DFT results

Within r2SCAN+rVV10, FeTaF₆ in Fm-3m is found to have an atomic volume of 16 Å³ per atom.

Within r2SCAN, ZrCu2Ga2 in I4/mmm is found to have a lowest optical-branch frequency at the BZ center (negative for an imaginary mode) of 88.82 1/cm.

Within WC, BaCa₂Sb₂ in P-3m1 is found to have a reciprocal of the direction-averaged inverse hole effective mass of 0.481 m_0.

Zr₃Ti₃Ge₂As in P-62m (+2% biaxial strain in the (0001) plane) was studied in r2SCAN, where its lattice parameter along the a axis equals 7.182 Å, its c equals 3.687 Å, its mass per unit volume equals 6.426 g/cm3, its average nearest-neighbor distance ⟨dNN⟩ equals 2.708 Å, its d_min(Ge–first shell) equals 2.737 Å and its longest center-to-vertex distance in the Ge coordination polyhedron equals 2.860 Å.

Within PBEsol, CuMnAs in P4/nmm (-1% biaxial strain in the (001) plane) (remark: not the ground state; without LO-TO splitting) is found to have a highest-frequency Γ mode without LO–TO splitting of 257 1/cm.

Ti₃Ru₂Zn in P4/mmm was studied in r2SCAN, where its mass per unit volume equals 7.758 g/cm3, its average nearest-neighbor distance ⟨dNN⟩ equals 2.654 Å, its lattice parameter along the a axis equals 3.087 Å, its c equals 9.236 Å and its mean distance d_avg of the 8 nearest atoms from the Zn site equals 2.704 Å.

Within PBEsol, TiNiP in P-6m2 is found to have a DOS near EF (about ±0.2 eV) of 0.723 states/eV per atom, an average vF of 3.124 10⁵ m/s, a shear modulus (VRH average) of 89.69 GPa, a VRH Young's modulus of 231.6 GPa, an elastic constant C11 of 367.4 GPa and an elastic constant C12 of 194.9 GPa.

Within PET-OMat-S (machine-learned potential), SrRuIrGa2 in I-4m2 (remark: without LO-TO splitting) is found to have a highest-frequency Γ mode without LO–TO splitting of 240 1/cm.

Within r2SCAN, YZrIr₂Al in I-4m2 (+2.4% uniaxial strain along [001]) is found to have an average transverse strain of -0.954 %.

ferroelectric LiNbO3 in R3c (+1% biaxial strain in the (0001) plane) was studied in PET-OMat-S+D3(BJ) (machine-learned potential), where its atomic volume equals 11 Å³ per atom. As measured, unstrained LiNbO3 (R3c) has a volume of 10.62 Å³/atom (293 K, diffraction).

Within PET-OMAD-S (machine-learned potential), ZnWN₂ in P6₃/mmc is found to have a lowest optical-branch frequency at the BZ center (negative for an imaginary mode) of 38.15 1/cm.

Ni₂AuZn in C2/m was studied in rev-vdW-DF2, where its DOS near EF (about ±0.4 eV) equals 1.001 states/eV per atom, its electron spin polarization in an energy window around EF equals -26.33 % and its largest atomic spin magnetic moment equals 0.259 Bohr magnetons.